Computed values

rhombohedral Gd<sub>2</sub>SeTe in R-3m; r2SCAN (remark: doubtful: it includes the strain energy of another functional's geometry); formation energy: -1.78 eV/atom
orthorhombic HfTiN in Cmmm, +3.6% uniaxial deformation along [001]; PBE; volume: 14.3 Å³/atom
trigonal Ga<sub>5</sub>BN<sub>4</sub>P<sub>2</sub> in P3m1, constrained to the Ga<sub>5</sub>BN<sub>4</sub>As<sub>2</sub> lattice; optB88-vdW; density of states within about 0.4 eV of the Fermi level: 0.054 states/eV per atom
orthorhombic Ge<sub>7</sub>Sn in Pmn2<sub>1</sub>; PBEsol; formation energy: 0.05 eV/atom
tetragonal CsKAu<sub>2</sub> in P4/mmm; PBEsol+D3(BJ) (remark: doubtful: it includes the strain energy of another functional's geometry); formation energy: -0.06 eV/atom
orthorhombic SrCaRu<sub>2</sub>O<sub>6</sub> in Imm2; r2SCAN; volume: 11.9 Å³/atom
orthorhombic In<sub>4</sub>PAs<sub>2</sub>Sb in Pmm2, +1.2% biaxial strain parallel to (001); PBEsol; volume: 29.3 Å³/atom
calcite-type GaBO3 in R-3c, +3% biaxial strain in the (10-10) plane; PET-MAD-S 1.6 (machine-learned potential); energy relative to the unstrained cell: 16.79 meV/atom; mean in-plane stress, positive in tension: 9.726 GPa
Pb2ZrSnO6 in I4mm, on the lattice of Pb2ZrTiO6; vdW-DF-cx; hole mass (harmonic mean over directions): 0.544 m_e
cubic strontium titanate in Pm-3m, -1% uniaxial deformation along [110]; PBEsol; energy relative to the unstrained cell: 1.143 meV/atom; uniaxial stress, positive in tension: -2.924 GPa
rutile germanium dioxide in P4<sub>2</sub>/mnm, initial symmetry Pnnm; GW (G₀W₀@PBEsol); calculated band gap: 3.09 eV [experiment: band gap = 4.68 eV (rutile, 10 K, optical absorption)]
bismuth triiodide (BiI<sub>3</sub>), two-dimensional structure; HSE06+D3(BJ); electron affinity: 3.94 eV
orthorhombic CoNiSi<sub>2</sub> in Pmc2<sub>1</sub>, +1.5% biaxial strain parallel to (010); PBEsol; density of states within about 0.2 eV of the Fermi level: 0.363 states/eV per atom
indium(I) chloride (InCl), two-dimensional structure; PBE; mean in-plane Young's modulus of the sheet: 11.01 N/m
tetragonal TaNbCo<sub>6</sub> in P4/mmm; SCAN; calculated band gap: 0.00 eV
trigonal bismuth monotelluride (BiTe) in P-3m1; PBE; calculated band gap: 0.00 eV